Ge2Sc2Te5 (P-3m1), +2.4% biaxial strain in the (0001) plane, other dimensions held by LDA => total energy per atom referenced to zero strain 10.19 meV atom⁻¹, average in-plane stress (tensile positive) 2.370 GPa
Ti3NbC4 (Pmmm), +1.2% biaxial strain in the (001) plane by LDA (remark: doubtful: the k-mesh, or the interpolation on it, may be too coarse) => density of states N(E) averaged over approximately EF ± 0.2 eV 0.253 states/eV per atom
Pb3Zr2TiO9 (Amm2), -1% biaxial strain in the (001) plane by PBE => cell volume per atom 14.1 A^3/atom
MoSe2, atomically thin sheet by MS2 => minimum optical phonon frequency ω_min at the Γ point (imaginary modes negative) 169.4 cm-1
BaPbOS (R3m) by HSE06@PBE => theoretical lowest direct bandgap 2.723 eV
Al4YLa3O12 (Im-3m), at 6 GPa by PBEsol => minimum optical phonon frequency ω_min at the Γ point (imaginary modes negative) -133.9 cm-1
ordered In0.4Ga0.6As (C2) by vdW-DF => formation energy from the elements -0.32 eV per atom
ordered ZrS1.5Se0.5 (P3m1) by GFN1-xTB (tight binding) (remark: doubtful: it relaxed to a cell whose proportions differ from the given one's by over 8%) => single-crystal elastic constant C33 71.05 GPa, single-crystal elastic constant C44 7.30 GPa, ν (Hill average) 0.348
BeLiSb (P63mc) by PBE => theoretical Eg 0.83 eV
rhombohedral graphite (C) (R-3m), started as R-3m (form 2) by rev-vdW-DF2 => cell volume per atom 8.7 A^3/atom; vs lab value: volume 8.74 Å³/atom (diffraction)
ZnPdP4 (Pc) by PBEsol => formation energy from the elements -0.25 eV per atom
V2N (I41/amd) by SevenNet-l3i5 (machine-learned potential) => formation energy from the elements -0.92 eV per atom; vs lab value: V2N (P-31m): formation enthalpy -264.5 kJ/mol (298 K)